r2SCAN run on Mo5Ge3 (I4/mcm), -0.8% biaxial strain in the (001) plane finished: volume = 15 Å³/atom
PBE run on bcc magnesium finished: volume = 24 Å³/atom; vs experiment: Mg (P63/mmc): volume = 23.79 Å³/atom (diffraction)
r2SCAN run on CaZn2 (P6/mmm), -2% biaxial strain in the (0001) plane finished: volume = 21 Å³/atom
PBE run on SbP4TaO10 (Pc), -0.5% biaxial strain in the (010) plane finished: volume = 15 Å³/atom
PET-OMAD-S+D3(BJ) (machine-learned potential) run on KAgO (I4/mmm) finished: volume = 20 Å³/atom; vs experiment: volume = 22.40 Å³/atom (diffraction)
PBE+D3(BJ) run on ordered InP0.5As0.5 (P-4m2) finished: volume = 27 Å³/atom
rev-vdW-DF2 run on realgar (arsenic monosulfide) (P21/c) finished: volume = 24 Å³/atom; vs experiment: volume = 24.90 Å³/atom (296 K, diffraction)
r2SCAN run on ordered Ca0.5Sr0.5Hg (Fm-3m) finished: volume = 29 Å³/atom